Simulation summary

Compound & Space group & Functional & Result & lab value \\
\hline
Ag1 Na1 O2 & P2$_1$/c & HSE06 & calculated bandgap 2.01 eV & - \\
B2 O9 P2 Sr1 & C2 & r2SCAN & ΔE$_f$ -2.68 eV per atom & - \\
Cu1 S2 V1 & P31m & HSE06 & calculated smallest direct band-gap energy E$_g$,dir 1.04 eV & - \\
Ga1 Ge1 La1 Ni2 & I4mm & r2SCAN & theoretical density 7.56 g/cc; cohesive energy 4.62 eV per atom; Fermi-level density of states 0.874 per eV per atom & - \\
PtIn & P6/mmm & r2SCAN & magnetic moment 0.00 μB per atom & - \\
Na2Ga4O7 & P-3 & r2SCAN & theoretical density 4.82 g/cc; energy relative to the most stable decomposition products 51 meV per atom; cohesive energy 4.56 eV per atom & - \\
EuBe3Al2O7 & Cm & r2SCAN & maximum on-site magnetic moment 6.77 μ_B; magnetization 0.69 T; E(lowest non-FM order) − E(FM) 1 meV per magnetic atom & - \\
Al1 Hf1 Nb2 & P4$_2$/mmc & r2SCAN & average volume per atom 18.4 Å^3/atom & - \\
Mn2Co3Ge & P63/mmc & PBE & magnetic moment 0.00 μB per atom & - \\
strontium orthoplumbate & Pbam & r2SCAN & average volume per atom 15.7 Å^3/atom & volume = 15.47 Å³/atom (diffraction) \\
C2 Ca1 N1 Na1 & Cm & r2SCAN & magnetic moment 0.00 μB per atom & - \\
As1 Ba2 Na1 Te1 & P4/nmm & r²SCAN+rVV10 & ΔE$_f$ -1.44 eV per atom & - \\
Li2 S2 Zn1 & P3m1 & r²SCANh & calculated bandgap 3.40 eV & - \\
As1 Na1 Zn1 & P6$_3$/mmc & r2SCAN & ΔE$_f$ -0.54 eV per atom & - \\
Li1 Mg2 Mn1 Te4 & I$\bar{4}$2m & PBE & maximum on-site magnetic moment 3.84 μ_B; magnetization 0.18 T; modulus of the electron spin polarization P(E$_F$) 100 %; E(lowest non-FM order) − E(FM) 37 meV per magnetic atom & - \\
Cl3 Cs1 Rb2 & I4/mmm & r²SCAN+rVV10 & theoretical density 3.03 g/cc; energy relative to the most stable decomposition products 27 meV per atom; cohesive energy 3.34 eV per atom & - \\
I4 Si1 Sr4 & C2/m & r²SCAN+rVV10 & ΔE$_f$ -1.51 eV per atom & - \\
Ca2AgFeO6 & P21/c & r²SCAN+U & ΔE$_f$ -1.78 eV per atom & - \\
Br1 Ca2 Fe1 O3 & I4mm & r²SCAN+rVV10 & theoretical density 3.91 g/cc; cohesive energy 5.24 eV per atom & - \\
Al2 In1 P3 & P6$_1$ & HSE06 & ΔE$_f$ -0.59 eV per atom & - \\
K1 Mn1 P2 Pd2 & P$\bar{3}$m1 & a learned potential, which relaxed it where DFT didn't & relaxed volume (MLIP only) 18.85 Å^3/atom; ΔE$_f$ (MLIP-only relaxation) -0.474 eV per atom; ML-predicted energy above hull at the ML-relaxed geometry 81 meV per atom & - \\
calcium scandate & Cmcm & PBE & ΔE$_f$ -3.37 eV per atom & - \\
rubidium hexafluorobismuthate & R$\bar{3}$ & PBE & average volume per atom 19.2 Å^3/atom & volume = 16.93 Å³/atom (diffraction) \\
Be1 Cu1 Ga1 Se3 & Cm & HSE06 & average volume per atom 20.3 Å^3/atom & - \\